Calculated properties

Hf3Pd2NiGaAl2, thin (010)-oriented layer, thickness ≈ 12 Å, indexed as {10-10} in the underlying hexagonal cell, Pt substituted for the outermost Pd
functional: HSE12
work function φ: 4.28 eV

ordered Cd0.5Hg0.25Zn0.25S in I-42m
functional: PBEsol
mean atomic volume: 23.4 Å³ per atom

BaGeAs2O8 in C2/m, neutral Ge-on-As antisite defect, 36-atom supercell, elemental reference states
functional: MACE-MPA-0 (machine-learned potential)
formation enthalpy: 0.14 eV

BaCaMg intermetallic in I4mm, substitutional Cu impurity at the Mg site, site fraction 1/9
functional: PBEsol
substitution energy: 0.46 eV

cesium potassium gold carbide Cs2KAu3C6 in C2/m
functional: PBEsol
remark: doubtful: it relaxed to a cell whose proportions differ from the given one's by over 8%
formation energy from the elements: 0.25 eV atom⁻¹

AgNCO in P21/m, atomically thin sheet, 3 layers thick
functional: rVV10
CBM effective mass: 1.79 mₑ

PtNiAgAl3 in P3m1
functional: PBEsol
computed bandgap: 0.00 eV

La2Co3RhPt6 in C2/m
functional: HSE06
remark: not the ground state; doubtful: the cell isn't fully relaxed
formation energy from the elements: -0.81 eV atom⁻¹

AuSn intermetallic in P4/mmm, (110)-oriented surface, 14.6 Å slab
functional: WC
remark: doubtful: it includes the strain energy of another functional's geometry
E_surf: 0.54 J/m2

Cu2Te2O5Cl2 in P-4
functional: PBEsol
remark: not the ground state
maximum spin magnetic moment on a single atom: 0.581 Bohr magnetons
experimental value: ordered moment = 0.67 μB (single crystal, for Cu, 1.5 K, single-crystal neutron diffraction)

V3Ru3Ga2 intermetallic in R3m
functional: HSE06
remark: doubtful: it includes the strain energy of another functional's geometry
formation energy from the elements: -0.56 eV atom⁻¹

yttrium manganese iron silicide YMnFeSi2 in I-4m2, (100)-oriented surface, 7.7 Å slab
functional: mBEEF
remark: doubtful
work function φ: 4.25 eV

CoPt2 intermetallic in I4/mmm, (110)-oriented surface, 5.7 Å slab
functional: HSE06
work function φ: 5.08 eV

ordered SrPtAl0.5Ga1.5Si in C2
functional: SG4
formation energy from the elements: -0.71 eV atom⁻¹

gadolinium zinc oxide Gd2ZnO4 in C2/m, substitutional Ag impurity at the Zn site, site fraction 1/4
functional: HISS
computed largest gap near E_F: 2.611 eV
computed E_LUMO − E_HOMO: 2.371 eV
net magnetic moment of the simulation cell (spin only): 57 Bohr magnetons
maximum spin magnetic moment on a single atom: 6.929 Bohr magnetons

potassium copper telluride KCuTe in P63/mmc, substitutional Pb impurity at the Cu site, site fraction 1/8
functional: DD-RSH-CAM
remark: doubtful
computed largest gap near E_F: 0.961 eV
computed E_LUMO − E_HOMO: 0.000 eV
net magnetic moment of the simulation cell (spin only): 0.000 Bohr magnetons
maximum spin magnetic moment on a single atom: 0.000 Bohr magnetons